First-principles data

[rev-vdW-DF2] ThTe4 (No. 129): cell volume per atom = 31.9 Å3/atom
[r²SCAN] OsPtO4 (No. 65): cell volume per atom = 10.9 Å3/atom
[r²SCAN] HfSb2 (I4/mcm): cell volume per atom = 23.9 Å3/atom; vs expt.: HfSb2 (Pnnm): volume = 24.00 Å³/atom (diffraction)
[r²SCAN] Co2Pa (No. 227): cell volume per atom = 14.1 Å3/atom
[r2SCAN+D4] Zr2ScO5Br (No. 11): cell volume per atom = 14.2 Å3/atom
[r²SCAN] Ru2B3 (No. 166): cell volume per atom = 9.4 Å3/atom; vs expt.: Ru2B3 (P63/mmc): volume = 9.36 Å³/atom (diffraction)
[r²SCAN] BeAuSc (No. 62): cell volume per atom = 16.0 Å3/atom
[r2SCAN+rVV10] Ir2La2I (No. 187): cell volume per atom = 28.5 Å3/atom
[r2SCAN+rVV10] AlNa3F6 (No. 163), without spin polarization: cell volume per atom = 12.6 Å3/atom; vs expt.: AlNa3F6 (P21/c): volume = 11.72 Å³/atom (diffraction)
[r2SCAN+D4] ordered Ga2Ge0.5Si0.5S2 (No. 156): cell volume per atom = 21.7 Å3/atom
[r2SCAN+D4] ordered Ga0.5Al0.5N (No. 156): cell volume per atom = 10.8 Å3/atom
[r²SCAN] PtBa2 (No. 166): cell volume per atom = 46.0 Å3/atom
[r²SCAN] CdSc3O (No. 221): cell volume per atom = 17.3 Å3/atom
[r2SCAN+rVV10] PdRb4Br2 (No. 122): cell volume per atom = 37.0 Å3/atom
[r2SCAN+rVV10] LaHI2 (R3m): cell volume per atom = 30.0 Å3/atom
[r2SCAN+rVV10] PbClF (No. 189): cell volume per atom = 19.5 Å3/atom; vs expt.: PbClF (P4/nmm): volume = 20.40 Å³/atom (diffraction)
[r²SCAN] LiBF4 (No. 88): cell volume per atom = 10.7 Å3/atom; vs expt.: LiBF4 (P3121): volume = 12.67 Å³/atom (200 K, diffraction)
[r2SCAN+rVV10] Bi2CdBa (No. 139): cell volume per atom = 33.4 Å3/atom
[r²SCAN] PbHg2Pt3 (No. 191): cell volume per atom = 21.4 Å3/atom
[r2SCAN+rVV10] SrLiAs (No. 194): cell volume per atom = 23.5 Å3/atom; vs expt.: SrLiAs (Pnma): volume = 23.13 Å³/atom (295 K, diffraction)
[r²SCAN] Ir4SnB2 (I4/mcm): cell volume per atom = 14.2 Å3/atom
[r²SCAN] InZrTe2 (R-3m): cell volume per atom = 29.8 Å3/atom
[GGA-PBEsol] Zn5Mg4Ca2 (No. 72): cell volume per atom = 20.4 Å3/atom
[r²SCAN] Heusler AlZrPd2 (No. 225): cell volume per atom = 16.6 Å3/atom
[r2SCAN+D4] NbSeBr (No. 186): cell volume per atom = 22.7 Å3/atom
[r²SCAN] HgPb (P4/mmm): cell volume per atom = 27.4 Å3/atom
[r²SCAN] OsSb2 (No. 140): cell volume per atom = 20.4 Å3/atom; vs expt.: OsSb2 (Pnnm): volume = 21.24 Å³/atom (298 K, diffraction)
[r²SCAN] Ti2Sr3Li4N6 (No. 12): cell volume per atom = 13.7 Å3/atom
[GGA-PBE] CdPdBa2 (No. 38): cell volume per atom = 36.6 Å3/atom
[GGA-PBEsol] BiLi3BrCl5 (No. 1): cell volume per atom = 22.4 Å3/atom
[vdW-DF-cx] CsCl-type AuLi: cell volume per atom = 14.7 Å3/atom
[r2SCAN+rVV10] BiRuTh (No. 216): cell volume per atom = 25.7 Å3/atom